Task: estimate the vdW-DF2 result for CuAuMnGeSe4 (I-4) (remark: doubtful: the cell and its end members may not have kept one structure).
Answer: excess enthalpy over a mechanical mixture of I-42m Cu2MnGeSe4 and I-42m Au2MnGeSe4 2.092 meV per atom

Task: estimate the HSE06 hybrid DFT result for ordered LaZnAl0.5Ga0.5 (Cm).
Answer: vt (polycrystal) 2.692 km s⁻¹ and θD from elastic constants 310.6 K

Q: What does PET-OMAD-S (machine-learned potential) give for LiCu2VSe4 (P-42m) (remark: without LO-TO splitting)?
A: The highest-frequency Γ mode without LO–TO splitting is 410 1/cm.

Q: What does GGA-PBEsol give for Sr4SnAs (Cmcm) (remark: without LO-TO splitting)?
A: The highest-frequency Γ mode without LO–TO splitting is 162 1/cm.

Task: estimate the DFT-LDA result for BaBi2O6 (P-31m).
Answer: formation energy per atom -1.70 eV atom⁻¹

Task: estimate the HSE06 hybrid DFT result for zinc-blende GaN (F-43m).
Answer: volume per atom 11.4 A^3/atom
Experimentally, GaN (P63mc) has a volume of 11.52 Å³/atom (diffraction).

Task: estimate the HSE06 hybrid DFT result for α-PbO2 (Pbcn) (+0.5% uniaxial strain along [100]).
Answer: theoretical energy gap 0.35 eV
In the lab, unstrained PbO2 (β, P42/mnm) shows an optical gap of 1.7 eV.

Q: What does HSE06 hybrid DFT give for ScCuZnAl (F-43m)?
A: The frequency of the lowest Γ-point optical mode (negative values denote imaginary frequencies) is 129.8 1/cm.

Task: estimate the GFN1-xTB (tight binding) result for Ge3Si2C (P3m1).
Answer: frequency of the lowest Γ-point optical mode (negative values denote imaginary frequencies) 55.94 1/cm

Q: What does PET-OMat-S (machine-learned potential) give for MgGeS2 (R-3m)?
A: The formation energy per atom is -0.78 eV atom⁻¹.

Task: estimate the GGA-PBEsol result for Cs2RuClBr5 (I4mm).
Answer: mean density of states in a window of roughly ±0.2 eV centred on EF 0.695 states/eV per atom, spin polarization near the Fermi level -99.95 % and maximum atom-resolved spin moment 1.297 μ_B

Q: What does r2SCAN0 give for IrPTe (P2_13)?
A: The theoretical energy gap is 2.37 eV.